| Compound | Space group | System | Theory | Remark | Computed smallest direct gap [eV] | measured |
|---|---|---|---|---|---|---|
| rutile titanium dioxide | P42/mnm, no. 136 | uniaxial strain ∥ [100]: +1% | GGA-PBEsol | - | 1.848 | unstrained TiO2 (rutile, P42/mnm): smallest direct gap 3.2 eV |
| h-boron nitride | - | - | PBE0 | - | 5.526 | BN (hexagonal layered, P63/mmc): smallest direct gap 6.36 eV (film, 300 K, photocurrent excitation spectroscopy) |
| Rb2MgZnF6 | P4/mmm | +1.5% biaxial strain in the (001) plane, other dimensions held | PBE+U | - | 5.863 | - |
| WCr3O12 | Pm | - | HSE | - | 2.540 | - |
| MgCdZn8Se10 | P3m1 | - | GGA-PBE | - | 0.991 | - |
| antimony telluride | - | 2D form | HSE03 | doubtful: the k-points may have missed a band edge, or a crossing of bands | 1.135 | - |
| Na2CO3 | C2/m | - | GGA-PBE | - | 3.894 | - |
| SnSi3O8 | C2/m | - | HSE06@PBE | - | 5.019 | - |
| ordered Mg0.75Hg0.25S0.5Se0.5 | Pmm2, no. 25 | - | PBE+D3(BJ) | - | 1.306 | - |
| zinc metasilicate | R32, no. 155 | uniaxial strain ∥ [0001]: +3.6% | HSE06@PBE | - | 5.018 | - |
| B1 In1 P1 Sb1 | R3m, no. 160 | pressurized to 6 GPa | GGA-PBEsol | - | 0.801 | - |
| Pt3Se4S2 | - | sheet | HSE06@PBE | - | 2.343 | - |
| ordered Zr0.5Hf0.25Ti0.25O2 | Immm, no. 71 | biaxially strained by -0.8% in the (001) plane | GGA-PBEsol | - | 2.678 | - |
| ordered Mg0.5Zn0.5O | Pmn21, no. 31 | uniaxial strain ∥ [010]: +2% | GGA-PBE | - | 1.741 | Mg0.5Zn0.5O (alloy, P63mc): band gap 4.5 eV (film) |
| ordered Ge0.5Si0.5O2 | C2, no. 5 | biaxially strained by -0.8% in the (001) plane | HSE06@PBE | - | 6.481 | - |
| ordered In0.25Ga0.75P | R3m, no. 160 | uniaxial strain ∥ [1-100]: +1.2% | LDA | - | 0.855 | - |
| Br3 K4 P3 | Cm, no. 8 | pressurized to 4.5 GPa | PBE+D4 | - | 1.131 | - |
| ordered Ba0.5Sr0.5HfO3 | P4/mmm, no. 123 | - | HSE | - | 5.503 | - |
| Br1 Cu1 I3 Sc1 | Cm, no. 8 | at the lattice parameters of CuGaI3Br | optB88-vdW | - | 0.370 | - |
| ordered Ga0.5Al0.5N | P4/mmm, no. 123 | - | LDA | - | 2.417 | - |
| cubic diamond (carbon) | - | uniaxial strain ∥ [001]: -1% | GGA-PBE | - | 5.403 | unstrained C (Fd-3m): smallest direct gap 7.3 eV (ultraviolet reflectance with Kramers-Kronig analysis) |
| rock-salt scandium nitride | Fm-3m, no. 225 | [001]–[110] shear strain: +2.25% | HSE | - | 1.943 | unstrained ScN (rock-salt, Fm-3m): smallest direct gap 2.1 eV |
| rhombohedral aluminum carbide | - | uniaxial strain ∥ [0001]: -1% | mBJ | - | 2.675 | - |
| ilmenite-type manganese metagermanate | - | - | r2SCAN+rVV10 | - | 1.980 | - |
| Al2 La1 O6 Y1 | P-3m1, no. 164 | - | HSE06@PBE | - | 5.457 | - |
| cubic Ba2BiTaO6 | Fm-3m, no. 225 | uniaxial strain ∥ [111]: +1% | GGA-PBEsol | - | 2.485 | Ba2BiTaO6 (R-3): band gap 3.2 eV (film, 40 nm, optical absorption) |
| Cu1 Ga1 O8 W2 | C2/c, no. 15 | - | B3LYP | - | 2.124 | - |
| gallium arsenide | - | -2.4% biaxial strain in (001), no Poisson relaxation | GW (G0W0@PBE) | - | 0.963 | unstrained GaAs (cubic, F-43m): band gap 1.4 eV (298 K) |
| ordered MgS0.5Se0.375Te0.125 | P3m1, no. 156 | - | B3LYP | - | 2.667 | - |
| h-magnesium oxide | - | pressurized to 4 GPa | GGA-PBEsol | - | 3.419 | MgO (rock-salt, Fm-3m) at ambient pressure: band gap 8.0 eV (approximate value) |
| C3 Si2 | I-4m2, no. 119 | - | HSE | - | 2.559 | - |
| beta-stannous fluoride | P212121, no. 19 | - | HSE06@PBE | - | 4.875 | - |